{"compound": "hcp Ni", "space_group": "P63/mmc", "system": "+4.5% shear strain between [1-100] and [11-20]", "experiment": "unstrained Ni (fcc, Fm-3m): saturation moment per atom = 0.6 μB", "method": "r²SCAN", "net spin moment [μ_B/atom]": 0.69}
{"compound": "C38-type manganese aluminum germanide", "experiment": "saturation moment per atom = 0.567 μB (Cu2Sb type)", "method": "HSE06", "net spin moment [μ_B/atom]": 1.19}
{"compound": "trigonal HfS3SeV", "space_group": "P3m1", "method": "HSE06+D3(BJ)", "net spin moment [μ_B/atom]": 0.18}
{"compound": "orthorhombic AlMgMn", "space_group": "Pmmm", "method": "N12", "net spin moment [μ_B/atom]": 0.62}
{"compound": "monoclinic CoIrPt4", "space_group": "C2/m", "method": "GGA-PBEsol", "net spin moment [μ_B/atom]": 0.52}
{"compound": "tetragonal Bi2BrO4Tm", "space_group": "P4/mmm", "method": "PBEsol+U", "net spin moment [μ_B/atom]": 0.25}
{"compound": "tetragonal BaCuFeO5Y", "space_group": "P4mm", "system": "+2% uniaxial strain along [001]", "method": "r²SCAN", "remark": "not the ground state", "net spin moment [μ_B/atom]": 0.54}
{"compound": "MnCo2Ge", "space_group": "Fm-3m", "system": "at 5 GPa", "experiment": "MnCo2Ge (Fm-3m) at ambient pressure: saturation moment per atom = 1.278 μB (saturation magnetisation)", "method": "HSE06", "net spin moment [μ_B/atom]": 1.32}
{"compound": "cubic CoNi", "space_group": "Pm-3m", "experiment": "CoNi (alloy, Fm-3m): saturation moment per atom = 1.235 μB (magnetic induction)", "method": "AM05", "net spin moment [μ_B/atom]": 1.13}
{"compound": "hexagonal vanadium monoselenide", "space_group": "P6_3/mmc", "method": "MN12-SX", "remark": "not the ground state", "net spin moment [μ_B/atom]": 1.50}
{"compound": "orthorhombic Co2Mo", "space_group": "Immm", "system": "+3% biaxial strain in the (001) plane, other dimensions held", "method": "r2SCAN+rVV10", "net spin moment [μ_B/atom]": 0.87}
{"compound": "FeCo4Al3", "space_group": "P4/mmm", "system": "on the lattice of FeCo4Ga3", "method": "GGA-PBEsol", "net spin moment [μ_B/atom]": 0.65}